Computed values

- V$_2$Pt$_3$S$_3$Se$_7$ in No. 8, two-dimensional crystal, 1-layer-thick film: r²SCAN+D3(BJ) (remark: doubtful) conduction band minimum below the vacuum level 5.1 eV
- chalcopyrite AgInSe2 in I-42d, Nb substituting for In, 1 in 8: r2SCAN substitution energy 0.8 eV
- bixbyite In$_2$O$_3$ in No. 206, Ta replacing In (site 1 of 2), 1 of 16 replaced: HSE06 computed widest band gap in the vicinity of the Fermi level 2.317 eV, computed ε(lowest unoccupied) − ε(highest occupied) 0.000 eV; vs experimental value: undoped In2O3 (bixbyite, Ia-3): band gap = 2.7 eV (indirect, from optical absorption, approximate)
- monoclinic Ga$_2$O$_3$: PBEsol volume 11 A^3/atom; vs experimental value: volume = 10.44 Å³/atom (273 K, diffraction)